DFT results

## post-aragonite CaCO3 (space group Pmmn), at 4 GPa
r²SCAN results
cell volume per atom: 10.0 Å3/atom
experimental value: CaCO3 (R-3c) at ambient pressure: volume 12.25 Å³/atom (diffraction)

## ordered MoS0.5Se1.5 (space group #31)
r²SCAN+rVV10 results
cell volume per atom: 20.6 Å3/atom

## lanthanum cobalt boride LaCo2B2 (space group #139), +1.5% [001] uniaxial strain
PBEsol results
cell volume per atom: 12.9 Å3/atom

## YScGa2N4 (space group I-4m2)
r²SCAN results
cell volume per atom: 11.6 Å3/atom